DFT results

| crystal | space group | case | theory | remark | result | measured |
|---|---|---|---|---|---|---|
| tetragonal Pt4CoFe3 | P4/mmm | - | DFT-r2SCAN | - | mean density of states in a window of roughly ±0.2 eV centred on E_F 0.597 states/eV per atom; spin polarization near E_F -51.78 %; largest atomic spin magnetic moment 3.178 μ_B | - |
| KCdCO3F | P-6m2 | at 6 GPa | DFT-r2SCAN | doubtful | m_h* (harmonic average over directions) 6.298 m_0 | - |
| cubic CoPTe | P213 | - | PET-OMAD-S (machine-learned potential) | without LO-TO splitting | ω_max(Γ) 358 cm⁻¹ | - |
| Ta2Pd3Au4 | C2/m | - | DFT-PBEsol | without LO-TO splitting | ω_max(Γ) 196 cm⁻¹ | - |
| orthorhombic GaCdTiMg | Pmmm | -0.5% biaxial strain parallel to (010) | vdW-DF2 | - | mean density of states in a window of roughly ±0.2 eV centred on E_F 0.576 states/eV per atom; average v_F 3.740 10⁵ m/s; strain energy 0.478 meV atom⁻¹; mean in-plane normal stress in the tension-positive convention -0.601 GPa | - |
| Ag2GeS3 | Cmc21 | +1.6% biaxial strain in the (100) plane | DFT-r2SCAN | - | electron effective mass 0.17 m_0 | - |
| cassiterite (stannic oxide) | - | -1.5% biaxial strain parallel to (100) | GLLB-SC | - | electron effective mass 0.27 m_0 | unstrained SnO2 (P42/mnm): electron mass 0.3 m_e (density-of-states) |
| cubic rubidium manganese trichloride | - | - | DSH | - | largest atomic spin magnetic moment 4.655 μ_B | RbMnCl3 (phase not stated): ordered moment 4.2 μB (for Mn, 4.2 K, from (102) magnetic line, neutron diffraction) |
| L12 Pd3Ti | Pm-3m | - | DFT-HSE06 | - | enthalpy of formation -0.77 eV/atom | Pd3Ti (P63/mmc): formation enthalpy -260 kJ/mol |
| CaTlInPbCl6 | R3 | - | PET-OMat-S (machine-learned potential) | without LO-TO splitting | ω_max(Γ) 231 cm⁻¹ | - |
| monoclinic Zn4CdS2Te3 | Cm | - | PET-OMAD-S (machine-learned potential) | without LO-TO splitting | ω_max(Γ) 309 cm⁻¹ | - |
| orthorhombic Ga2MgTe4 | Aem2 | - | AM05 | doubtful: it includes the strain energy of another functional's geometry | energy relative to the I-42m ordering -10.10 meV atom⁻¹ | - |
| NbMo2Ni | R-3m | - | r2SCAN+rVV10 | - | cell volume per atom 15.1 Å^3/atom | - |
| ThSi2-type yttrium disilicide | I41/amd | -0.5% biaxial strain parallel to (110) | DFT-HSE06 | - | mean density of states in a window of roughly ±0.2 eV centred on E_F 0.278 states/eV per atom; strain energy 0.632 meV atom⁻¹; mean in-plane normal stress in the tension-positive convention -0.981 GPa | - |
| Co2CrGaO6 | R3 | +0.8% biaxial strain in the (0001) plane | WC | - | largest atomic spin magnetic moment 2.462 μ_B | - |
| monoclinic Y6As2Sb3Bi | C2/m | -1.5% biaxial strain parallel to (001) | DFT-HSE06 | - | mean density of states in a window of roughly ±0.4 eV centred on E_F 0.096 states/eV per atom | - |
| monoclinic PbS3 | P21/m | - | DFT-HSE06 | - | theoretical E_g 0.56 eV | - |
| Mn2Fe2Co3 | Cm | - | MEAM (force field) | without LO-TO splitting | ω_max(Γ) 279 cm⁻¹ | - |
| hexagonal SnScN | P-6m2 | pressurized to 10 GPa | SCAN+rVV10 | - | mean density of states in a window of roughly ±0.2 eV centred on E_F 0.192 states/eV per atom | - |
| monoclinic NpNaKCl6 | Cm | - | MACE-MPA-0 (machine-learned potential) | - | enthalpy of formation -1.91 eV/atom | - |
| monoclinic C4H10N2S4 | P21/c | pressurized to 8 GPa | rVV10 | - | lowest zone-center optical phonon frequency (negative if imaginary) 52.59 cm⁻¹ | - |
| trigonal Ca2TeF2 | P-3m1 | -1% biaxial strain parallel to (11-20) | AM05 | - | electron effective mass 0.55 m_0 | - |
| tetragonal GaMn2Ta | P4/mmm | - | r2SCAN+SOC | - | mean density of states in a window of roughly ±0.2 eV centred on E_F 0.739 states/eV per atom; largest atomic spin magnetic moment 2.270 μ_B; largest absolute orbital contribution to an atom's magnetic moment 0.038 μ_B | - |
| orthorhombic Zn2Cd2MgO5 | C2221 | - | DFT-r2SCAN | - | calculated density 5.651 g/cm^3; average nearest-neighbor distance ⟨d_NN⟩ 2.017 Å; a 4.781 Å; cell length b 23.62 Å; unit-cell parameter c 4.786 Å | - |